{"compound": "Mg7Se5Te2", "space_group": "R3m, rhombohedral", "method": "PET-OMAD-S (machine-learned potential)", "Hill-averaged shear modulus GH [GPa]": 11.84, "E_VRH [GPa]": 32.46, "elastic stiffness coefficient c11 [GPa]": 60.92, "elastic stiffness coefficient c12 [GPa]": 35.05, "elastic stiffness coefficient c13 [GPa]": 29.60, "elastic stiffness coefficient c33 [GPa]": 67.30}
{"compound": "Cu4Zn2SiGeS8", "space_group": "Amm2, orthorhombic", "method": "SevenNet-l3i5 (machine-learned potential)", "formation energy per atom [eV/atom]": -0.51}
{"compound": "CsRbAgBi", "space_group": "Amm2, orthorhombic", "method": "optB88-vdW", "atomic volume [Å^3/atom]": 41.1}
{"compound": "TiWS2Se2", "space_group": "P-3m1", "method": "DFT (r2SCAN)", "density of electronic states g(E) within roughly 0.4 eV on either side of the Fermi level [states/eV per atom]": 0.248}
{"compound": "Zr4Pt7Ge6", "space_group": "Im-3m", "method": "TPSS", "density of electronic states g(E) within roughly 0.4 eV on either side of the Fermi level [states/eV per atom]": 0.727}
{"compound": "rock-salt ZnO", "system": "under uniaxial strain of -0.5% in the [111] direction", "method": "HSEsol", "calculated electronic band gap [eV]": 2.64, "expt.": "unstrained ZnO (P63mc): band gap 3.37 eV (powder, 10 K, photoluminescence)"}
{"compound": "NiAgIr3", "space_group": "Cm, monoclinic", "method": "optB88-vdW", "density of electronic states g(E) within roughly 0.2 eV on either side of the Fermi level [states/eV per atom]": 1.238}
{"compound": "TaNb2MoCo8", "space_group": "P3m1, trigonal", "method": "MACE-MPA-0 (machine-learned potential)", "atomic volume [Å^3/atom]": 12.7}
{"compound": "Nb2MoTe6", "space_group": "C2/m", "method": "TM", "remark": "doubtful", "density of electronic states g(E) within roughly 0.2 eV on either side of the Fermi level [states/eV per atom]": 0.343}
{"compound": "CaCu2O3", "space_group": "Pmmn, orthorhombic", "system": "biaxial ε∥ = -0.5%, (001) plane", "method": "r2SCAN+D3(BJ)-ATM", "density of electronic states g(E) within roughly 0.4 eV on either side of the Fermi level [states/eV per atom]": 0.274, "E_strained − E_unstrained [meV/atom]": 0.347, "average in-plane stress (σxx + σyy)/2 (tensile > 0) [GPa]": -1.008}
{"compound": "C18H16S2", "space_group": "P21/c, monoclinic", "system": "at 4.5 GPa", "method": "optB88-vdW", "remark": "doubtful", "hole conductivity effective mass (directional harmonic mean) [m_e]": 2.633}
{"compound": "Ag2FeCuP2O8", "space_group": "P-4, tetragonal", "system": "under uniaxial strain of +3% in the [001] direction", "method": "optPBE-vdW", "largest local spin magnetic moment μ_spin [μ_B]": 3.695}
{"compound": "Y2IrCo", "space_group": "P4/mmm", "method": "DFT (PBEsol)", "orbital moment of the most magnetic element [μ_B]": 0.039}
{"compound": "MgHgZn2TeSe3", "space_group": "Cc, monoclinic", "method": "DFT (r2SCAN)", "calculated electronic band gap [eV]": 1.16}
{"compound": "UNCl", "space_group": "P4/nmm, tetragonal", "system": "ε = +3% along [001], all other strain components zero", "method": "DFT (PBEsol)", "largest local spin magnetic moment μ_spin [μ_B]": 1.552, "E_strained − E_unstrained [meV/atom]": 2.183, "tension-positive uniaxial stress [GPa]": 1.313}
{"compound": "RhNiAl2", "space_group": "Pmma", "method": "DFT (LDA)", "density of electronic states g(E) within roughly 0.2 eV on either side of the Fermi level [states/eV per atom]": 0.440}
{"compound": "3R-AgGaO2", "method": "GLLB-SC", "electron effective mass [m_e]": 0.35}
{"compound": "MgSc2Rh", "space_group": "P4/mmm, tetragonal", "method": "MACE-MPA-0 (machine-learned potential)", "bulk modulus [GPa]": 65}
{"compound": "WO3", "space_group": "P-421m, tetragonal", "system": "under uniaxial strain of -2.4% in the [001] direction", "method": "DFT (PBEsol)", "remark": "doubtful", "hole conductivity effective mass (directional harmonic mean) [m_e]": 1.654}
{"compound": "BaCo2Si", "space_group": "P63/mmc, hexagonal", "system": "biaxial ε∥ = -3.6%, (0001) plane", "method": "PET-OMat-S (machine-learned potential)", "atomic volume [Å^3/atom]": 19.3}
{"compound": "ZnMoN2", "space_group": "P3m1, trigonal", "method": "DFT (r2SCAN)", "density of electronic states g(E) within roughly 0.4 eV on either side of the Fermi level [states/eV per atom]": 0.467, "total energy with respect to the P63/mmc-ordered phase [meV/atom]": 466.3}
{"compound": "hexagonal HgO", "method": "HSE06+D3", "remark": "doubtful: two programs disagree under rev-vdW-DF2", "atomic volume [Å^3/atom]": 17.3, "expt.": "HgO (Imm2): volume 16.13 Å³/atom (diffraction)"}
{"compound": "CdS", "space_group": "P63mc, hexagonal", "method": "DFT (PBEsol)", "remark": "doubtful", "mean electronic dielectric constant ε∞": 6.443, "direction-averaged n(0)": 2.538, "expt.": "CdS (wurtzite, P63mc): electronic permittivity 5.4, refractive index 2.529"}
{"compound": "ordered Ba0.5Ca0.5Pb2", "space_group": "Pnma, orthorhombic", "method": "hybrid DFT (HSE06)", "density of electronic states g(E) within roughly 0.4 eV on either side of the Fermi level [states/eV per atom]": 0.409}
{"compound": "alpha-NiMoO4", "method": "hybrid DFT (HSE06)", "distance from nickel to the closest atom in its first coordination shell [angstrom]": 1.999, "longest Ni–X distance (X = first-shell neighbor) [angstrom]": 2.111}
{"compound": "ordered W0.25Mo0.75", "space_group": "P2/m, monoclinic", "system": "under uniaxial strain of +1.5% in the [001] direction", "method": "DFT (r2SCAN)", "calculated electronic band gap [eV]": 0.00}
{"compound": "NiCo2", "space_group": "Fd-3m, cubic", "method": "MACE-MPA-0 (machine-learned potential)", "longitudinal sound velocity vl (polycrystalline) [km s⁻¹]": 6.154, "speed of sound (shear waves, polycrystal) [km s⁻¹]": 3.111, "θD^el [K]": 459.4}
{"compound": "PbZn5Se2Te4", "space_group": "P3m1, trigonal", "method": "hybrid DFT (HSE06)", "formation energy per atom [eV/atom]": -0.58}
{"compound": "Pd2AlSi", "space_group": "P21/c, monoclinic", "method": "r2SCAN+SOC", "density of electronic states g(E) within roughly 0.4 eV on either side of the Fermi level [states/eV per atom]": 0.223}
{"compound": "Li7Al", "space_group": "P-1, triclinic", "method": "HISS", "atomic volume [Å^3/atom]": 18.7}
{"compound": "Sc6CoNi", "space_group": "Pmmm", "system": "+1.2% uniaxial strain along [010]", "method": "PET-OMat-S (machine-learned potential)", "atomic volume [Å^3/atom]": 20.4}
{"compound": "TiW2Al6", "space_group": "C222, orthorhombic", "system": "at 12 GPa", "method": "DFT (LDA)", "density of electronic states g(E) within roughly 0.2 eV on either side of the Fermi level [states/eV per atom]": 0.782}